Computed values

Formula & Space group & Functional & Result & measured \\
\hline
tetragonal SrRaF$_{4}$ & I4$_{1}$/amd & r2SCAN & energy above hull 28 meV/atom; cohesive energy 5.26 eV/atom; density 5.72 g/cm³; formation energy with spin-orbit coupling -4.127 eV/atom & - \\
tetragonal CoHgBr$_{4}$ & P-42c & r2SCAN+U+rVV10 & site moments (Co) 2.60 μB; site moments (Br) 0.04 μB & - \\
orthorhombic strontium gallium sulfide (SrGa$_{2}$S$_{4}$) & Cccm & r2SCAN & gap slope with pressure -10.8 meV/GPa; calculated gap slope with log volume 0.41 eV; calculated least direct gap slope with log volume 0.06 eV; hydrostatic bulk modulus 37.7 GPa & - \\
trigonal Ga$_{3}$Zn$_{9}$Cr$_{2}$ & P-3m1 & r2SCAN & resistivity times mean free path along worst axis 27.7 ×10⁻¹⁶ Ω m² & - \\
trigonal Be$_{2}$CeLiH$_{8}$ & P-3 & r2SCAN & electron density of states mass 25 m_e; effective density of conduction states at 300 K 3.2e+21 per cm³; distance to the next conduction band of its spin 0.03 eV; distance to the conduction bottom of the other spin 0.62 eV; hole density of states mass 27 m_e; effective density of valence states at 300 K 3.6e+21 per cm³ & - \\
orthorhombic Au$_{3}$Cu$_{2}$Pd$_{7}$ & Fmmm & r2SCAN & permittivity at 633 nm (ε1) -11; permittivity at 633 nm (ε2) 17 & - \\
MgTiW(PO4)3 & Cc & r2SCAN+U shifted to the HSE06 gap & refractive index at 589 nm (nearly perpendicular to the ab plane) 1.78; refractive index at 589 nm (along b) 1.80; refractive index at 589 nm (at 9° from a) 1.88 & - \\
rhombohedral SrBaK$_{2}$I$_{6}$ & R3 & r2SCAN+rVV10 & energy above hull 57 meV/atom; cohesive energy 3.31 eV/atom; density 3.61 g/cm³; formation energy with spin-orbit coupling -1.822 eV/atom & - \\
monoclinic K$_{6}$AtCl$_{5}$ & C2/m & r2SCAN+rVV10 & electron mass (along b) 0.42 m_e; electron mass (across that direction) 0.41 m_e & - \\
trigonal Pu$_{2}$TlBr$_{6}$ & P-31m & r2SCAN+U & volume 39.5 Å³/atom & - \\
orthorhombic RhNiCoV & Pmmm & r2SCAN & unscreened plasma energy of free electrons 4.02 eV; least unscreened plasma energy over polarisations 3.91 eV; lowest plasmon 10.86 eV; plasmonic quality −ε1/ε2 at 633 nm 0.08; sunlight absorbed by an opaque piece 32 %; daylight through a 10 nm film 8 % & - \\
monoclinic ZrGaF$_{5}$ & C2/c & r2SCAN & energy above hull 160 meV/atom; cohesive energy 5.13 eV/atom; density 3.45 g/cm³ & - \\
rhombohedral chromic sulphate (Cr$_{2}$(SO$_{4}$)$_{3}$) & R-3 & r2SCAN+U & Neel temperature 14 K; mean field temperature 26 K; Curie Weiss temperature 7.3 K & Curie-Weiss temperature = 11 K (fit above 11 K) \\
tetragonal Au$_{2}$ZnI$_{4}$ & I-42m & r2SCAN+rVV10 & field gradient Vzz (Zn) 1.59 ×10²¹ V/m²; field gradient's asymmetry (Zn) 0.00; quadrupole coupling size (Zn) 4.68 MHz; highest NQR line (Zn) 1.40 MHz; field gradient Vzz (I) -27.8 ×10²¹ V/m²; field gradient's asymmetry (I) 0.28 & - \\
orthorhombic SnAuAgSe$_{4}$ & Imma & r2SCAN+rVV10 & plasma frequency 2.32 eV; rms Fermi velocity 4.46 ×10⁵ m/s; resistivity times mean free path 42.1 ×10⁻¹⁶ Ω m²; lowest plasma frequency 2.00 eV; highest plasma frequency 2.71 eV; resistivity times mean free path along best axis 31.1 ×10⁻¹⁶ Ω m² & - \\
tetragonal ZnAu$_{6}$Cr & P4/mmm & r2SCAN & mean Bader basin volume (Cr) 11.3 Å³; mean Bader basin volume (Au) 18.6 Å³; mean Bader basin volume (Zn) 11.7 Å³ & - \\
trigonal Al$_{2}$GaPd$_{2}$ & P-3m1 & r2SCAN & colour CIELAB (L*) 78; colour CIELAB (a*) 2; colour CIELAB (b*) 10; colour CIELAB (C*) 10 & - \\
orthorhombic SnNp$_{2}$F$_{11}$ & Ibam & r2SCAN+U & magnetisation 0.36 T; spin polarisation at Fermi level 100 % & - \\
rhombohedral CaSrS$_{2}$ & R-3m & GW (G0W0 from r2SCAN) & calculated least direct gap 5.06 eV; quasiparticle weight at valence top 0.78; quasiparticle weight at conduction bottom 0.82; calculated band gap with spin-orbit coupling 4.32 eV; calculated least direct gap with spin-orbit coupling 5.03 eV & - \\
monoclinic Mg$_{7}$La$_{3}$Ge$_{4}$ & C2/m & r2SCAN & mean Bader charge (La) 1.23 e; mean Bader charge (Mg) 1.04 e; mean Bader charge (Ge) -2.74 e & - \\
rhombohedral VCrIn$_{2}$O$_{6}$ & R3 & r2SCAN+U & gap slope with pressure -6.6 meV/GPa; calculated gap slope with log volume 1.26 eV; calculated least direct gap slope with log volume 1.44 eV; log moment slope with log volume 0.16; hydrostatic bulk modulus 191 GPa & - \\
Ti4W2Si3C3 & C2/c & r2SCAN & electrons per atom (filled shells, Ti 3d) 2.9; band centre from the Fermi level (filled shells, Ti 3d) -2.95 eV; electrons per atom (filled shells, W 5d) 5.0; band centre from the Fermi level (filled shells, W 5d) -3.99 eV; electrons per atom (filled shells, Si 3p) 2.8; band centre from the Fermi level (filled shells, Si 3p) -3.95 eV & - \\
paraelectric lithium metaniobate & - & r2SCAN & volume 10.6 Å³/atom & volume = 10.29 Å³/atom (diffraction) \\
Mg4ZnGa5 & P4/mmm & r2SCAN & field gradient Vzz (Zn) -1.90 ×10²¹ V/m²; field gradient's asymmetry (Zn) 0.00; quadrupole coupling size (Zn) 5.61 MHz; highest NQR line (Zn) 1.68 MHz & - \\